First-principles data

Calculations on B2 LiAu (under biaxial strain of +3% in the (111) plane) with r2SCAN yield a mass per unit volume of 11.06 g cm⁻³, a nearest-neighbor distance averaged over all atoms of 2.636 angstrom and a minimum first-shell distance around Li of 2.636 angstrom.

With r2SCAN, we obtain for a sheet of InS (+0.8% uniaxial strain in its plane, at right angles to a shortest lattice vector) a me* of 0.25 m_e.

With revPBE, we obtain for ordered Ga0.75Al0.25N [No. 8] (Cm ordering, 42% unlike pairs) (remark: doubtful: it includes the strain energy of another functional's geometry) a configurational energy relative to the ordered Cm structure containing 33% unlike pairs of -2.163 meV atom⁻¹.

With PET-MAD-S 1.6 (machine-learned potential), we obtain for ordered Sn0.5Ge0.5 [No. 194] (remark: doubtful: it relaxed to a cell whose proportions differ from the given one's by over 8%) a total energy with respect to the P2/c structure of 44.56 meV atom⁻¹.

Calculations on ordered Ga0.5Al0.5Sb [No. 115] (at a pressure of 4 GPa) with HSE06@PBE yield a calculated smallest valence-to-conduction band gap at the same k-point of 1.277 eV.

With PBE, we obtain for RuSi [No. 198] (in the CoSi lattice) a Poisson's ratio (Voigt–Reuss–Hill average) of 0.335, an aggregate compressional wave velocity VP of 8.890 km/s, an isotropic aggregate VS of 4.428 km/s and a Debye temperature from elastic constants of 667.9 K.

Calculations on CaTiMoO6 [No. 149] (under uniaxial strain of +2% in the [0001] direction) with AM05 yield a calculated smallest valence-to-conduction band gap at the same k-point of 2.857 eV.

Calculations on MnFeTi4O8 [No. 216] (under biaxial strain of +1% in the (001) plane) with PBEsol yield a mass per unit volume of 4.738 g cm⁻³, a nearest-neighbor distance averaged over all atoms of 1.984 angstrom, a minimum first-shell distance around Ti of 2.028 angstrom, a distance from Ti to its farthest first-shell neighbor of 2.045 angstrom and an out-of-plane strain ε⊥ for the (001) orientation of -1.396 %.

With r2SCAN, we obtain for YGdCuO4 [Cmcm] (on the lattice of LaGdCuO4) an electronic DOS in a window of about ±0.4 eV centered on the Fermi energy of 0.110 states/eV per atom, a degree of spin polarisation around EF of 0.48 % and a largest single-site spin moment (m_max) of 6.862 Bohr magnetons.

Calculations on SbBP2 [No. 164] with rev-vdW-DF2 yield a minimum optical phonon frequency ω_min at the Γ point (imaginary modes negative) of -39.17 cm⁻¹.

With PET-OMAD-S (machine-learned potential), we obtain for LaH2F [No. 191] (under uniaxial strain of +2% in the [11-20] direction) a strain energy Es of 1.464 meV atom⁻¹ and an applied uniaxial stress (σ > 0 for tension) of 1.409 GPa.

With MACE-MPA-0 (machine-learned potential), we obtain for Si3GeSn2 [No. 22] (remark: without LO-TO splitting) a highest Γ-point phonon frequency of 294 cm⁻¹.

Calculations on In4SbAs3 [P-43m] with BLYP yield a calculated VBM–CBM gap of 0.0 eV.

With PBE, we obtain for cubic TiO2 [No. 225] an average volume per atom of 9 Å³ per atom. When TiO2 (P42/mnm) is measured, the volume is 10.41 Å³/atom (diffraction).

With PW91, we obtain for SrGa2H2 [No. 164] (in the BaGa2H2 lattice) an electronic DOS in a window of about ±0.2 eV centered on the Fermi energy of 0.044 states/eV per atom.

With PBEsol, we obtain for ordered Sn0.125Ge0.75Si0.125 [No. 156] (under uniaxial strain of -1.5% in the [0001] direction) an average volume per atom of 24 Å³ per atom.

Calculations on tetragonal BaFe2As2 [No. 139] (under uniaxial strain of +1.6% in the [001] direction) with PET-OMat-S (machine-learned potential) yield an average volume per atom of 20 Å³ per atom. When unstrained BaFe2As2 (I4/mmm) is measured, the volume is 20.43 Å³/atom (293 K, diffraction).

With PBEsol, we obtain for ThLa [Pm-3m] (on the lattice of ThDy) (remark: without LO-TO splitting) a highest Γ-point phonon frequency of 84 cm⁻¹.

Calculations on Hg2SO4 [No. 13] (under biaxial strain of -3% in the (001) plane) with r2SCAN+D3(BJ) yield a hole effective mass mh* harmonically averaged over directions of 0.512 m_e, a strain energy Es of 5.709 meV atom⁻¹ and a ⟨σ∥⟩ (tension positive) of -1.521 GPa.

With PBEsol, we obtain for LaLuAl2O6 [I-42m] (-2.4% biaxial strain in the (100) plane) an average volume per atom of 10 Å³ per atom.

Calculations on NiPS3 [No. 12] (under biaxial strain of -1% in the (001) plane) with r2SCAN yield a total magnetic moment per atom of 0.0 μB per atom.

Calculations on L1₀-ordered AuAg (under uniaxial strain of -3% in the [100] direction) with PBE yield a minimum optical phonon frequency ω_min at the Γ point (imaginary modes negative) of 82.40 cm⁻¹.

Calculations on RhCoAl2 [No. 12] with PBEsol (remark: not the ground state) yield a total magnetic moment per atom of 0.2 μB per atom.

With PBE, we obtain for theta-Ni2Si [P63/mmc] (at 15 GPa) an electronic DOS in a window of about ±0.2 eV centered on the Fermi energy of 0.526 states/eV per atom.